Computed values

| compound | space group | system | functional | remark | result | lab value |
|---|---|---|---|---|---|---|
| PtZn7 | Fm-3m | +1% biaxial strain in the (110) plane | SevenNet-0 (machine-learned potential) | - | volume 14.4 Å³/atom | - |
| monoclinic CrTa4NbC6 | P2/m, No. 10 | - | r2SCAN meta-GGA | - | ΔHf -0.60 eV per atom | - |
| monoclinic C2H6Zn | P2_1/c, No. 14 | at 4 GPa | HSE06+D3 | - | distance from C to its farthest first-shell neighbor 1.091 Å; volumetric change -22.34 % | - |
| IrRu6 | R-3m | - | r2SCAN+rVV10 | - | volume 13.5 Å³/atom | - |
| Nb2PtAl3 | P63/mmc | on the lattice of Nb2NiAl3 | r2SCAN meta-GGA | - | avg. NN distance rNN 2.570 Å; average nearest-neighbor distance at the 6-coordinate Pt site 2.473 Å | - |
| cubic SiC2N4 | Pn-3m, No. 224 | +1.2% biaxial strain in the (111) plane | evGW@r2SCAN | - | strong-absorption onset (α = 10 μm⁻¹) 8.233 eV; reflectivity R(λ = 589 nm) 3.989 %; index of refraction n for 589 nm light 1.499; extinction coefficient k at 589 nm 0.000; index of refraction n for 193 nm light 1.707; extinction coefficient k at 193 nm 0.000 | - |
| monoclinic SnS | P2_1/m, No. 11 | - | r2SCAN+rVV10 | - | volume 24.3 Å³/atom | SnS (Pnma): volume 24.31 Å³/atom (diffraction) |
| monoclinic Ni3PdSn3 | Cm, No. 8 | - | MACE-MPA-0 (machine-learned potential) | - | VRH shear modulus G 29.03 GPa; Hill Young's modulus EH 79.54 GPa; Voigt-Reuss-Hill Poisson ratio ν_VRH 0.370; longitudinal sound velocity vl (polycrystalline) 3.977 km s⁻¹; transverse acoustic velocity vT in polycrystalline form 1.807 km s⁻¹; Debye temperature from elastic constants 235.7 K | - |
| triclinic C16H10ZnN4O2 | P-1, No. 2 | - | N12 | doubtful | conduction-band effective mass 5.81 m₀ | - |
| cubic SrPtPb | P2_13, No. 198 | - | PET-OMat-S (machine-learned potential) | - | longitudinal sound velocity vl (polycrystalline) 2.608 km s⁻¹; transverse acoustic velocity vT in polycrystalline form 1.258 km s⁻¹; Debye temperature from elastic constants 134.6 K | - |
| trigonal ordered Ge0.25Sn0.75S1.5Te0.5 | P3m1, No. 156 | - | HSE06+D3(BJ) | - | average DOS within approximately ±0.4 eV of the Fermi level 0.170 states/eV per atom | - |
| monoclinic Ir4CuAuZn6 | C2/m, No. 12 | C2/m order | DFT (PBEsol) | - | volume 13.5 Å³/atom | - |
| hcp Ru | - | +1.6% biaxial strain in the (0001) plane, other dimensions held | CHGNet 0.3.0 (machine-learned potential) | - | strain energy Es 13.97 meV/atom; direction-averaged in-plane stress σip (positive for tension) 9.530 GPa | - |
| Nb3VO10 | Pm | - | HISS | - | conduction-band effective mass 1.90 m₀ | - |
| trigonal GaBP2 | P3m1, No. 156 | - | HSE03 | - | calculated direct band gap 1.031 eV | - |
| tetragonal CaF2 | P4_2/mnm, No. 136 | - | AFQMC | - | atomization energy per atom 5.330 eV per atom | CaF2 (Fm-3m): cohesive energy 5.35 eV per atom |
| trigonal ordered Al4.5Ga1.5N | P-3m1, No. 164 | - | r2SCAN meta-GGA | - | volume 15.5 Å³/atom | - |
| orthorhombic BaPbTi2O6 | Pmm2, No. 25 | - | HSE06 hybrid DFT | - | calculated VBM–CBM gap 3.31 eV | - |
| rhombohedral Mg2MnGa3 | R-3m, No. 166 | - | r2SCAN+rVV10 | - | average DOS within approximately ±0.4 eV of the Fermi level 0.302 states/eV per atom; maximum spin magnetic moment on a single atom 3.162 μ_B | - |
| FePd2Ga | P4/mmm | - | DFT (PBEsol) | without LO-TO splitting | ω_max(Γ) 232 cm-1 | - |
| trigonal Sc6AsN5 | P31m, No. 157 | -0.5% biaxial strain in the (0001) plane | r2SCAN meta-GGA | - | volume 15.8 Å³/atom | - |
| trigonal NbMoSi2C4 | P3m1, No. 156 | P3m1 order with 20% unlike pairs | r2SCAN meta-GGA | - | volume 11.9 Å³/atom | - |
| Ge3Se4 | Pbam | - | DFT (PBEsol) | - | mass density 5.716 g/cm^3; avg. NN distance rNN 2.638 Å; lattice parameter a 7.754 Å; b-axis lattice constant 10.70 Å; cell parameter along the c axis 3.737 Å; average distance from the Ge site to its first coordination shell 2.785 Å | - |
| Al5NAs2Bi2 | R3m | on the lattice of Al5NAs2Sb2 | rVV10 | - | average DOS within approximately ±0.2 eV of the Fermi level 0.194 states/eV per atom | - |